Simulation summary

hexagonal TaCrS4 (space group P-6m2, No. 187), +1.5% (0001) biaxial strain | DFT (PBE) | density of states within about 0.2 eV of the Fermi energy 0.451 states/eV per atom
fluorite-type CoSi2 (space group Fm-3m, No. 225) | DFT (PBE) | average volume per atom 12.9 Å³ per atom [expt.: volume 12.87 Å³/atom (diffraction)]